orthorhombic AlIn<sub>3</sub>As<sub>2</sub>Sb<sub>2</sub> (Fmm2) was studied in PET-OMAD-S+D3(BJ) (machine-learned potential), where its shear modulus (VRH average) equals 22.94 GPa, its Young's modulus E in the Hill approximation equals 60.23 GPa, its maximum phonon frequency at Γ (simulation cell) equals 327.8 cm⁻¹ and its mixing energy relative to In<sub>2</sub>AsSb and Al<sub>2</sub>AsSb in the P-4m2 structure equals 0.906 meV atom⁻¹. The (11-20) facet of rhombohedral Ca<sub>2</sub>N (dicalcium nitride) (R-3m) (d<sub>slab</sub> = 5.4 Å) was studied in PBE, where its surface energy per unit area equals 0.86 J m⁻². Within PBE, ZrMoN2 (P-6m2) is found to have an E<sub>f</sub> of -0.91 eV/atom. the tetragonal BaCoFeAs<sub>2</sub>(100) surface (I-4m2) (d<sub>slab</sub> = 7.7 Å) was studied in CHGNet 0.3.0 (machine-learned potential), where its surface energy per unit area equals 0.47 J m⁻². Within rev-vdW-DF2, a sheet of monoclinic ordered GeS<sub>0.5</sub>Se<sub>0.5</sub> (Pm) (2-layer slab) (remark: doubtful) is found to have an electron band mass of 1.81 m_0. Neutral V<sub>Sc</sub> (site 3 of 3) in orthorhombic Sc<sub>3</sub>InAlN<sub>5</sub> (Imm2) (30-atom supercell) was studied in PBE, where its average outward movement of the atoms coordinating the defect site equals 0.135 angstrom and its largest host-atom relaxation distance equals 0.319 angstrom. A sheet of monoclinic ordered NiCl<sub>1.5</sub>Br<sub>0.5</sub> (C2/m) (2-layer slab) was studied in rev-vdW-DF2, where its ionization energy equals 6.35 eV. CaBe2Ge2 (P4/nmm) was studied in LDA, where its density of electronic states g(E) within roughly 0.4 eV on either side of the Fermi level equals 0.135 states/eV per atom. Within PBE+D3(BJ), the (111) surface of L12 Ag3Mg (Pm-3m) (4.8 Å film) is found to have a theoretical VBM–CBM gap of 0.00 eV. The (10-10) facet of GaN (gallium(III) nitride) (d<sub>slab</sub> = 8.4 Å) was studied in PBE, where its surface energy per unit area equals 1.53 J m⁻². Within LDA, the monoclinic ordered Zr<sub>0.5</sub>Ti<sub>0.5</sub>Si(010) surface (P2<sub>1</sub>/m) (d<sub>slab</sub> = 7.4 Å) is found to have an E<sub>vac</sub> − E<sub>F</sub> of 3.97 eV. cubic ordered Si<sub>0.5</sub>Sn<sub>0.125</sub>Ge<sub>0.375</sub> (P-43m) was studied in r2SCAN, where its theoretical VBM–CBM gap equals 0.42 eV. Within PBE, the tetragonal hafnia(100) surface (d<sub>slab</sub> = 8.9 Å) is found to have a theoretical minimum direct band gap of 3.254 eV. As measured, bulk HfO2 (monoclinic, P21/c) has a smallest direct gap of 5.61 eV (powder, 300 K, diffuse reflectance). Within MACE-MPA-0 (machine-learned potential), the (010) surface of La2ScInO6 (P21/c) (8.8 Å film) is found to have a surface energy per unit area of 1.04 J m⁻². The (010) surface of PdSe2 (Pa-3) (12.7 Å film) was studied in r2SCAN, where its E<sub>vac</sub> − E<sub>F</sub> equals 5.04 eV. As measured, PdSe2 (puckered pentagonal layered, Pbca) has a work function of 4.88 eV (film, 20 layers, Kelvin probe force microscopy). Sb<sub>Sn</sub> (8-fold site) in shandite-type Ni<sub>3</sub>Sn<sub>2</sub>S<sub>2</sub> (R-3m) (1 in every 8 substituted) was studied in PBEsol, where its ΔE<sub>sub</sub> equals 0.30 eV. Pd substituting for Ag in B11 ZrAg (P4/nmm) (1 in 16) was studied in r2SCAN, where its ΔE<sub>sub</sub> equals -1.13 eV. IrO2 (P42/mnm) was studied in PBEsol, where its density of electronic states g(E) within roughly 0.2 eV on either side of the Fermi level equals 0.473 states/eV per atom. Within PBE, the hexagonal TiSiC<sub>2</sub>(10-10) surface (P6<sub>3</sub>mc) (d<sub>slab</sub> = 5.6 Å) (remark: doubtful: it includes the strain energy of another functional's geometry) is found to have a surface energy per unit area of 1.75 J m⁻². orthorhombic GeSc<sub>2</sub>Se<sub>2</sub>Te<sub>2</sub> (Pmm2) was studied in PBEsol (remark: doubtful: the gap is so narrow that the bands may be crossed or inverted), where its theoretical VBM–CBM gap equals 0.07 eV. Within PBE, hexagonal NaLiO (P6<sub>3</sub>/mmc) is found to have a lattice constant a of 3.335 angstrom and a lattice constant c of 6.813 angstrom. In<sub>Sn</sub> in a sheet of SnZnS<sub>2</sub> (11.1% In-doped) was studied in HSE06 (remark: doubtful), where its ionization energy equals 6.20 eV. Within LDA, a (100) film of Au3In (about 7 Å thick, with Li for the outermost Au) is found to have a density of electronic states g(E) within roughly 0.2 eV on either side of the Fermi level of 0.478 states/eV per atom. Within PBE, the rhombohedral PbCdTe<sub>2</sub>(11-20) surface (R-3m) (d<sub>slab</sub> = 8.8 Å) is found to have a theoretical minimum direct band gap of 1.098 eV.